Calculated properties

At the HSE level, SrHe2TiF6 in Fm-3m shows a computed direct band gap of 7.222 eV.

At the HSE level, LaIrCuZn in R3m shows a D(E) averaged from about 0.2 eV below to about 0.2 eV above E_F of 0.407 states/eV per atom and a Fermi velocity averaged over the Fermi surface of 5.016 10⁵ m/s.

In the lab, ZnCN2 (I-42d) shows a band gap of 4.32 eV (indirect gap). According to GGA-PBEsol, tetragonal ZnCN₂ in I-42d has a computed bandgap of 3.48 eV.

At the GGA-PBEsol level, Ca2MgPAs in Cmc21 (+0.8% biaxial strain in the (010) plane) shows a static relative permittivity of 16.3.